Calculated properties

## SiSe2 [I-42d]
r²SCAN+rVV10 results
crystallographic density Dx: 4.03 g/cm^3
decomposition energy (negative if stable): -500 meV/atom
E_coh: 3.91 eV/atom
experiment: SiSe2 (phase not stated): density = 3.665 g/cm³, cohesive energy = 3.61 eV per atom (heats of formation)

## WMoSeS3 [P3m1]
HSE06 hybrid DFT results
calculated Eg: 1.06 eV

## orthorhombic RaIn4Se7 [Pmn21]
r2SCAN meta-GGA results
crystallographic density Dx: 5.52 g/cm^3
decomposition energy (negative if stable): 17 meV/atom
E_coh: 3.39 eV/atom

## cubic Li12Mg3Si4 [I-43d]
r2SCAN meta-GGA results
bulk modulus: 39 GPa

## monoclinic V2P2O7 [C2/c]
r²SCAN+U results
heat of formation: -2.46 eV/atom

## orthorhombic W2IrB2 [Immm]
r2SCAN meta-GGA results
volume per atom: 11.3 Å³/atom

## BN [P42/mnm], carriers: holes
PBEsol, with HSE06's band energies results
relative contribution of acoustic modes to the resistivity of holes, to the nearest 5%: 35 %
valence-band DOS mass m*_DOS based on HSE06 band energies: 1.94 m0

## B1 LaAs
r²SCAN+rVV10 results
volume per atom: 29.4 Å³/atom
experiment: volume = 28.72 Å³/atom (diffraction)

## Sc3Pt4Zn [P4/mmm]
r2SCAN meta-GGA results
net magnetic moment μ: 0.00 μB per atom

## trigonal Lu2O2Se [P-3m1]
HSE06 hybrid DFT results
calculated Eg: 3.06 eV

## tetragonal SrCu2SiTe4 [I-42m]
r2SCAN meta-GGA results
electronic part of the relative permittivity at the r²SCAN level: 9.31

## rhombohedral RhTe [R-3m]
r²SCAN+D4 results
volume per atom: 21.8 Å³/atom
experiment: RhTe (P63/mmc): volume = 19.51 Å³/atom (diffraction)

## Cu5Zn4Al [P4/m]
r2SCAN meta-GGA results
heat of formation: -0.14 eV/atom

## tetragonal HgNiPtO4 [P4122]
r²SCAN+U results
heat of formation: -0.83 eV/atom

## wurtzite-derived orthorhombic ZnSnN2 [Pna21]
HSE06 hybrid DFT results
calculated lowest direct bandgap: 1.36 eV
calculated Eg (with SOC): 1.36 eV

## cubic CaScO2 [Fd-3m]
r2SCAN meta-GGA results
heat of formation: -3.14 eV/atom